[phonons alone in r2SCAN, at 300 K] LiSrAl2 in Cmcm, spin-orbit: if heavy: phonon-limited electrical resistivity at room temperature = 31.52 micro-ohm cm, electron mean free path λ at room temperature (r2SCAN, with any SOC correction) = 8.0 nm
[the Bethe-Salpeter equation for an X-ray absorption spectrum (on r2SCAN's bands)] trifluorophosphine (PF3) in Pnma: Bethe–Salpeter P 1s photoabsorption cross section at the lowest-energy peak = 1.28 Mb
[r2SCAN+U] Ti4Ni15O24 in P-3m1: average volume per atom = 10 Å³ per atom
[r2SCAN+rVV10] Ti2Tl6O6Se in C2/m: magnetic moment per atom = 0.0 μB per atom
[r²SCAN] Al2Ga2OsRu in P4mm: modulus of rigidity = 137 GPa, elastic modulus = 332 GPa
[HSE06] Ta3LaO6 in P6_322: calculated E_gap = 2.1 eV
[DD-r2SCANH with spin-orbit coupling] K2SnSi3O9·H2O in P2_12_12_1: calculated E_gap = 8.6 eV
[r2SCAN, from the optical spectrum] WTiMg3N5 in Cm: free-carrier plasma energy = 2.62 eV
[r2SCAN+rVV10] BaSbI in P21/m: E_f = -1.5 eV/atom
[PBEsol] cubic Laves phase V2Zr: E_f = 0.0 eV/atom
[r²SCAN] lithium peroxide (Li2O2) in P-6m2 (remark: without LO-TO splitting): maximum zone-center phonon frequency (no LO-TO splitting) = 828 cm-1 [expt.: Li2O2 (P63/mmc): highest zone-centre phonon = 790 cm⁻¹ (powder, Raman)]
[r²SCAN] In5S7 in C2/m: magnetic moment per atom = 0.0 μB per atom
[vdW-DF3-opt2] gallium(II) selenide (GaSe) in P-6m2: calculated E_gap = 0.6 eV [expt.: band gap = 2.01 eV (hexagonal layered, 300 K, photoluminescence)]
[r2SCAN+rVV10] Sn3In10Tl2Te19 in C2: κph,a (300 K, r2SCAN BTE) = 0.29 W m-1 K-1, lattice contribution to the thermal conductivity along b at room temperature (Boltzmann transport, r2SCAN meta-GGA) = 0.22 W m-1 K-1, r2SCAN BTE lattice thermal conductivity along c at room temperature = 0.25 W m-1 K-1, MFP below which phonons contribute 50% of κ_lat at room temperature (r²SCAN, BTE) = 19.4 nm, isotopically pure average lattice thermal conductivity at room temperature (r2SCAN, BTE) = 0.25 W m-1 K-1, Γ_4ph/Γ_total of heat-carrying phonons at room temperature (r2SCAN, BTE) = 21.6 %
[r²SCAN] GaZnON in Pmc2_1: κph,a (300 K, r2SCAN BTE) = 43.23 W m-1 K-1, lattice contribution to the thermal conductivity along b at room temperature (Boltzmann transport, r2SCAN meta-GGA) = 32.28 W m-1 K-1, r2SCAN BTE lattice thermal conductivity along c at room temperature = 39.21 W m-1 K-1, MFP below which phonons contribute 50% of κ_lat at room temperature (r²SCAN, BTE) = 218.8 nm, isotopically pure average lattice thermal conductivity at room temperature (r2SCAN, BTE) = 39.95 W m-1 K-1, Γ_4ph/Γ_total of heat-carrying phonons at room temperature (r2SCAN, BTE) = 6.9 %
[r2SCANh] WCrO4 in Cmmm: calculated E_gap = 1.6 eV
[r²SCAN] Zn2CdO3 in Imm2: magnetic moment per atom = 0.0 μB per atom
[r²SCAN] CrAl2O6 in P4_2/mnm, ISPIN = 1: E_f = -2.4 eV/atom
[r2SCAN+rVV10] Be2ZnTe3 in Cmc2_1, temperature: 300: max. principal κL (300 K, BTE, r2SCAN) = 19.75 W m-1 K-1, isotopically pure average lattice thermal conductivity at room temperature (r2SCAN, BTE) = 20.07 W m-1 K-1, Γ_4ph/Γ_total of heat-carrying phonons at room temperature (r2SCAN, BTE) = 7.2 %, MFP below which phonons contribute 50% of κ_lat at room temperature (r²SCAN, BTE) = 216.6 nm, κph,a (300 K, r2SCAN BTE) = 17.57 W m-1 K-1, lattice contribution to the thermal conductivity along b at room temperature (Boltzmann transport, r2SCAN meta-GGA) = 18.35 W m-1 K-1
[AMSET without the carriers' screening of phonons (r2SCAN's bands fitted to HSE06's, with spin-orbit coupling)] BeCd4Se5 in I-4: relative contribution of polar optical phonons to electron scattering in the pure crystal at 600 K = 97 %, best-to-worst-axis S²σ ratio at 600 K from AMSET, at the electron concentration that maximizes the best-axis S²σ = 1.0, maximum n-type power factor along the best axis at 600 K (AMSET) = 3.9 μW/(cm K²), σ (AMSET, ne = 10¹⁹ cm⁻³, T = 600 K) = 152 S/cm, μn from AMSET at 600 K and 10¹⁹ electrons/cm³ = 95 cm² V⁻¹ s⁻¹
[r²SCAN] Al2Li6Si in P-3m1: calculated E_gap = 0.0 eV
[HSE06 without spin-orbit coupling, at 300 K] cubic germanium monotelluride, carriers: holes: density of states effective mass of holes mdh from HSE06 neglecting spin-orbit interaction = 0.18 m0
[r2SCAN+rVV10] BiMg2KSe in P2/m: modulus of rigidity = 18 GPa, elastic modulus = 44 GPa
[HSE06+D3] ZnCdBaAs2 in Pnma: E_f = -0.8 eV/atom
[r2SCAN+rVV10] samarium oxybromide (SmOBr) in P4/nmm (remark: 4f moments left out): magnetic moment per atom = 0.0 μB per atom
[G0W0@r2SCAN (with r2SCAN's spin-orbit coupling added)] Zr3SnO8 in Pc: calculated lowest direct G₀W₀ quasiparticle gap including SOC = 5.48 eV, calculated energy of the minimum direct gap above Eg in G₀W₀ with SO coupling = 0.02 eV
[r²SCAN] ScTiN2 in R-3m: electrical resistivity at 300 K = 15 micro-ohm cm
[r²SCAN] Al28Os8Fe8Si3 in P2: modulus of rigidity = 130 GPa, elastic modulus = 307 GPa
[r²SCAN] Ir2TiMg in Fm-3m: magnetic moment per atom = 0.0 μB per atom
[HSE06] Be2CuBSe4 in I-42m: calculated E_gap = 3.1 eV
[r²SCAN] Fe2WB3 in Cmcm: average volume per atom = 9 Å³ per atom
[Boltzmann equation in PET-MAD, on a structure that the potential relaxed and DFT didn't] Pt4SrGe6P6 in R-3, temperature: 300: relative weight of the Wigner coherence term in κ_lat at room temperature (BTE with an ML interatomic potential) = 1.41 %, relative contribution of four-phonon processes to the scattering of heat-carrying modes at room temperature, from the Boltzmann transport equation with a machine-learned potential = 4.9 %, MFP below which phonons contribute 50% of κ_lat at room temperature (ML potential, BTE) = 140.3 nm, aa component of the lattice thermal conductivity tensor at room temperature (phonon Boltzmann equation, ML interatomic potential) = 13.70 W m-1 K-1, κ_lat along the b axis at room temperature from the phonon Boltzmann equation with a machine-learned potential = 13.70 W m-1 K-1, lattice thermal conductivity along the c axis at room temperature (BTE, MLIP) = 14.24 W m-1 K-1